First-principles data

L12 CrPt3 by PBEsol -> mean atomic volume 14 Å³ per atom [expt.: volume 14.52 Å³/atom (diffraction)]
Fe4CoNiB4 (No. 12) by HSE06 -> enthalpy of formation -0.2 eV per atom
KVCl3 (No. 194) by MACE-MPA-0 (machine-learned potential) (remark: not the ground state; without LO-TO splitting) -> highest-frequency Γ mode without LO–TO splitting 262 cm^-1
MgTiCuZn (No. 216) by PET-MAD-S 1.6 (machine-learned potential) (remark: without LO-TO splitting) -> highest-frequency Γ mode without LO–TO splitting 293 cm^-1
Ta4CSb2P (No. 164) by PBEsol -> N(E) within ~0.2 eV of EF 0.476 states/eV per atom, Voigt–Reuss–Hill shear modulus 74.95 GPa, Hill-averaged Young's modulus 196.3 GPa, elastic constant C11 245.6 GPa, elastic constant C12 109.5 GPa, elastic constant C13 145.7 GPa
Ca2MgY3Te3Se3 (No. 8) by r2SCAN+SOC (remark: doubtful: it includes the strain energy of another functional's geometry) -> enthalpy of formation -1.7 eV per atom
half-Heusler LiZnP by HSE06 -> computed smallest direct gap 2.508 eV
TiHf2Nb3C3 (No. 146), on the lattice of TiTa2Nb3C3 by r2SCAN+SOC -> N(E) within ~0.2 eV of EF 0.839 states/eV per atom
MnCo2Ga3 (No. 123) by SevenNet-l3i5 (machine-learned potential) -> mean atomic volume 12 Å³ per atom
SrCdSi (No. 194) by WC -> mean atomic volume 26 Å³ per atom
ScGaAl2O6 (No. 160) by evGW@r2SCAN -> computed energy band gap 6.1 eV
CuAgB2Se4 (No. 2) by r2SCAN+SOC (remark: doubtful: it includes the strain energy of another functional's geometry) -> enthalpy of formation -0.1 eV per atom